First-principles data

When L12 ScIn3 is calculated with PW91 (remark: doubtful), the electronic density of states near the Fermi level (within about 0.2 eV) is 0.520 states/eV per atom and the average vF is 5.789 10⁵ m/s. We ran GGA-PBE on Hf4C3N (space group R-3m) and found that its unit cell dimension a is 3.272 Å, its lattice parameter c is 31.98 Å, its density is 12.83 g/cc, its average nearest-neighbor distance ⟨dNN⟩ is 2.286 Å, its shortest C nearest-neighbour distance is 2.261 Å and its longest C bond length in the first coordination shell is 2.352 Å. We ran WC on Sr2ZrTiO6 (space group I4/m) and found that its computed direct gap Eg,dir is 2.679 eV. We ran SevenNet-0 (machine-learned potential) on LaCo3B4O12 (space group R32) and found that its Hill shear modulus is 12.25 GPa, its E_VRH is 35.17 GPa, its elastic stiffness c11 is 139.5 GPa, its elastic stiffness c12 is 132.4 GPa, its elastic stiffness c13 is 53.54 GPa and its elastic stiffness c33 is 109.0 GPa. We ran GGA-PBEsol on Ta2O5 (space group Cmmm) (remark: doubtful) and found that its electron effective mass is 0.38 mₑ. When B2NP (space group Amm2) (under an applied pressure of 3 GPa) is calculated with GFN1-xTB (tight binding), the electron effective mass is 0.59 mₑ. When chalcopyrite ZnGeAs2 (uniaxial strain ∥ [001]: -3%, transverse dimensions constant) is calculated with GGA-PBE, the E_strained − E_unstrained is 6.469 meV/atom and the σ_uniaxial (tensile > 0) is -2.905 GPa. When rock-salt CaTe (space group Fm-3m) (at 0.5 GPa) is calculated with HSE06+D3(BJ), the computed band gap Eg is 2.36 eV. When CaTe (Fm-3m) at ambient pressure is measured, the optical gap is 4.1 eV. When alpha-Ga2O3 (space group R-3c) (uniaxial strain ∥ [0001]: +1%) is calculated with PET-OMAD-S (machine-learned potential), the V/N is 9.8 Å3/atom. Experimentally, unstrained Ga2O3 (C2/m) has a volume of 10.44 Å³/atom (273 K, diffraction). We ran GGA-PBE on wurtzite BeS and found that its formation energy per atom is -1.07 eV per atom. Experimentally, BeS (F-43m) has a formation enthalpy of -233 kJ/mol (298 K, thermochemical tables). We ran HSE on ZrSiO4 (space group Cmmm) and found that its computed band gap Eg is 3.09 eV. In experiments on ZrSiO4 (I41/amd), the band gap is 7.1 eV (estimate from synchrotron-excited luminescence spectra). We ran Tersoff (force field) on SiGe3 (space group P-4m2) (+2.4% biaxial strain parallel to (001)) and found that its V/N is 22.6 Å3/atom.